According to r2SCAN+D3, Fe2Ge3 [P-4c2] has a Fe spin moment of 1.77 μ_B. At the vdW-DF3-opt2 level, D03 triiron aluminide shows a Fe spin moment of 2.37 μ_B. When it is measured, the ordered moment is 2.16 μB (DO3, for Fe, 298 K, Fe_II site (8 Fe neighbours), spin moment, neutron diffraction). According to MS2, L12 FePd3 has a Fe spin moment of 3.46 μ_B and a Pd spin moment of 0.38 μ_B. Experiment gives it an ordered moment of 2.73 μB (Cu3Au type, for Fe, 300 K, neutron diffraction and magnetization) and an ordered moment of 0.51 μB (Cu3Au type, for Pd, ordered state). At the r2SCAN0 level, berthierite (FeSb2S4) [Pnma] shows a Fe spin moment of 3.61 μ_B. At the MS2 level, D03 Fe3Ga [Fm-3m] shows a Fe spin moment of 2.00 μ_B. In the lab, it shows an ordered moment of 2.5 μB (for Fe). At the revTPSS level, schafarzikite (FeSb2O4) shows a Fe spin moment of 3.50 μ_B. Measurements on it find an ordered moment of 3.8 μB (for Fe, roughly, at 4.2 K, by neutron diffraction, on a powder). At the vdW-DF3-opt2 level, CaFe4Sb12 skutterudite shows a Fe spin moment of 0.56 μ_B. According to LAK, rhombohedral bismuth ferrite [R3c] has a Fe spin moment of 3.85 μ_B. As measured, it has an ordered moment of 3.9 μB (for Fe, give or take 0.2, including the spin that spreads onto neighbouring oxygen, at 5 K, by inelastic neutron scattering, on a single crystal). According to optB88-vdW, BaFe2Se3 [Pnma] has a Fe spin moment of 2.37 μ_B. When it is measured, the ordered moment is 2.8 μB (orthorhombic Pnma, powder, for Fe, neutron scattering). At the HSE06+D3 level, B20 iron monosilicide shows a Fe spin moment of 1.86 μ_B. At the RPBE level, XA-type Fe2CoSi shows a Fe spin moment of 2.69 μ_B and a Co spin moment of 1.07 μ_B. According to DFT-PBEsol, orthorhombic LuFeO3 [Pnma] has a Fe spin moment of 3.42 μ_B. In experiments on LuFeO3 (P63cm), the ordered moment is 2.84 μB (for Fe, at 6 K, by neutron diffraction, on a bulk sol-gel sample). At the PBE+D3 level, CaFeSi2O6 hedenbergite shows a Fe spin moment of 3.40 μ_B. According to r2SCAN0, spinel zinc ferrite has a Fe spin moment of 4.12 μ_B and an O spin moment of 0.29 μ_B. Experiment gives it an ordered moment of 4 μB (spinel, for Fe, extrapolated to 0 K). At the DFT-PBEsol level, β-iron(II) sulfate shows a Fe spin moment of 3.28 μ_B. Experimentally, FeSO4 (orthorhombic, Cmcm) has an ordered moment of 4.1 μB (for Fe, 4.2 K). According to optB86b-vdW, tetragonal Fe2B [I4/mcm] has a Fe spin moment of 1.81 μ_B. In the lab, it shows an ordered moment of 1.9 μB (tetragonal CuAl2-type, for Fe). According to r2SCANh, barringerite (diiron phosphide) has a Fe spin moment of 2.97 μ_B. When Fe2P (P-62m) is measured, the ordered moment is 0.92 μB (single crystal, for Fe, 77 K, polarized neutron diffraction at liquid-nitrogen temperature). According to r2SCAN+rVV10, pyrite FeS2 [Pa-3] has a Fe spin moment of 0.00 μ_B. According to revPBE+D3, LiFePO4 (LFP) [Pnma] (remark: D3 may have made this false) has a Fe spin moment of 3.30 μ_B. Experiment gives it an ordered moment of 4.09 μB (for Fe). At the r2SCAN0 level, orthorhombic erbium orthoferrite (remark: 4f moments left out) shows a Fe spin moment of 4.05 μ_B. Experimentally, it has an ordered moment of 4.6 μB (orthorhombic perovskite, for Fe, neutron diffraction). According to revTPSS, Fe2(SeO3)3 (ferric selenite) [P63/m] has a Fe spin moment of 3.72 μ_B. According to DFT-PBE, L12 FePt3 [Pm-3m] has a Fe spin moment of 3.31 μ_B and a Pt spin moment of 0.00 μ_B. Experiment gives it an ordered moment of 3.3 μB (Cu3Au type, for Fe, atomically ordered, neutron diffraction). At the DFT-r2SCAN level, tetragonal iron(II) telluride shows a Fe spin moment of 3.10 μ_B. As measured, FeTe (P4/nmm) has an ordered moment of 2 μB (for Fe, approximate value, slight excess Fe, neutron diffraction). At the LAK level, lawrencite (ferrous chloride) shows a Fe spin moment of 3.56 μ_B. Experiment gives it an ordered moment of 4.4 μB (hexagonal, for Fe, neutron diffraction). According to HSEsol, chromite (FeCr2O4) has a Fe spin moment of 3.30 μ_B and a Cr spin moment of 2.44 μ_B. At the HSEsol level, orthoferrite TmFeO3 (remark: 4f moments left out) shows a Fe spin moment of 3.94 μ_B. According to r2SCAN+D3, monoclinic Fe4Al13 has a Fe spin moment of 1.24 μ_B. At the HSE06+D3 level, β-sodium ferrite shows a Fe spin moment of 3.72 μ_B. In the lab, NaFeO2 (Pna21) shows an ordered moment of 4.2 μB (β, for Fe, 290 K). At the revPBE+D3 level, Fe4O5 [Cmcm] (remark: D3 may have made this false) shows a Fe spin moment of 3.44 μ_B and an O spin moment of 0.14 μ_B. At the r2SCAN+rVV10 level, cubic iron germanide shows a Fe spin moment of 1.98 μ_B. Measurements on it find an ordered moment of 1 μB (cubic B20, for Fe, quoted from earlier work). According to optB86b-vdW, CuFeSe2 (copper iron selenide) [P-42m] has a Fe spin moment of 2.67 μ_B. At the rev-vdW-DF2 level, siderite (iron carbonate) shows a Fe spin moment of 3.35 μ_B. Experimentally, it has an ordered moment of 5 μB (calcite type, for Fe, neutron diffraction).